DFT results

Task: estimate the r²SCAN+rVV10 result for TiIrGe in P-6m2.
Answer: theoretical band gap 0.00 eV
As measured, TiIrGe (Pnma) has a band gap of 0 eV (a metal, no gap).

Q: What does HSE06 give for rock-salt AgCl in Fm-3m (remark: doubtful: the pseudopotential, basis or grid may have caused an error)?
A: The theoretical band gap is 1.77 eV.
As measured, it has a band gap of 3.0 eV.

Task: estimate the optB88-vdW result for BaZn2AlSn in Fmm2.
Answer: theoretical band gap 0.00 eV

Task: estimate the WC result for CuAgIn2S2Se2 in P1, no. 1 (remark: doubtful: the gap is so narrow that the bands may be crossed or inverted).
Answer: theoretical band gap 0.02 eV

Q: What does HSE06 give for LiScC in F-43m, no. 216 (+2% axial strain along [111] at fixed cross-section)?
A: The theoretical band gap is 1.69 eV.

Q: What does GLLB-SC give for chalcopyrite CuGaTe2 (ε_[001] = +0.75%, uniaxial)?
A: The theoretical band gap is 0.95 eV.
Measurements on unstrained CuGaTe2 (chalcopyrite, I-42d) find a band gap of 1.24 eV.

Task: estimate the r²SCAN+D3(BJ) result for Ba2Ga2O5 in C2/m, no. 12.
Answer: theoretical band gap 3.59 eV

Q: What does HSE06+D3 give for alpha-As2Te3 in C2/m, no. 12 (biaxially strained by +2% in the (001) plane)?
A: The theoretical band gap is 0.69 eV.
Measurements on unstrained As2Te3 (monoclinic, C2/m) find a band gap of 1.0 eV (0 K).

Q: What does vdW-DF2 give for Mg4MnSe2Te3 in Imm2 (remark: not the ground state)?
A: The theoretical band gap is 0.69 eV.

Q: What does evGW0@PBEsol give for CsIrS2 in R3m, no. 160?
A: The theoretical band gap is 2.05 eV.

Task: estimate the AM05 result for Ti3N2 in R3m, no. 160 (in the Hf3N2 lattice).
Answer: theoretical band gap 0.00 eV

Q: What does PBEsol give for MoSi2 in Cmcm, no. 63?
A: The theoretical band gap is 0.00 eV.

Q: What does LDA (VWN) give for Y2CuAgSe4 in Cm, no. 8?
A: The theoretical band gap is 1.34 eV.

Q: What does PBEsol give for V2Mo2SSe7 in P3m1?
A: The theoretical band gap is 0.00 eV.

Task: estimate the evGW0@r²SCAN result for AsNO in Cc.
Answer: theoretical band gap 5.06 eV

Q: What does HISS+SOC give for YZr2Au in P4mm, no. 99?
A: The theoretical band gap is 0.00 eV.